Calculated properties

AgZr6N4 (Cmcm); DFT-r2SCAN; enthalpy of formation -1.43 eV atom⁻¹
orthorhombic SrRh2Si2 (strontium rhodium silicide) (Fddd); DFT-r2SCAN; enthalpy of formation -0.95 eV atom⁻¹
tetragonal RbS2 (rubidium sulfide) (I-42d); r2SCAN+rVV10; enthalpy of formation -0.81 eV atom⁻¹
monoclinic Sc2Zr intermetallic (C2/c); DFT-r2SCAN; enthalpy of formation 0.01 eV atom⁻¹
tetragonal Sc2ZrPd intermetallic (P4/mmm); DFT-r2SCAN; enthalpy of formation -0.43 eV atom⁻¹
RbMnSbCl6 (P312); r2SCAN+U+rVV10; enthalpy of formation -1.48 eV atom⁻¹
SnO (Pca21); r2SCAN+rVV10; enthalpy of formation -1.41 eV atom⁻¹; vs lab value: SnO (P4/nmm): formation enthalpy -285.8 kJ/mol, or -1.481 eV/atom (298 K, Barin thermochemical tables)
monoclinic CaSnCl6 (calcium tin chloride) (C2/m); r2SCAN+rVV10; enthalpy of formation -1.77 eV atom⁻¹
tetragonal VNi2Ru intermetallic (P4/mmm); DFT-r2SCAN; enthalpy of formation -0.21 eV atom⁻¹
orthorhombic BaAg2TiO4 (barium silver titanium oxide) (I222); DFT-r2SCAN; enthalpy of formation -2.08 eV atom⁻¹
trigonal GdHoCu2O4 (gadolinium holmium copper oxide) (P-3m1); DFT-r2SCAN; enthalpy of formation -2.56 eV atom⁻¹
tetragonal Nd2Re3Si5 (neodymium rhenium silicide) (P4/mnc); DFT-r2SCAN; enthalpy of formation -0.59 eV atom⁻¹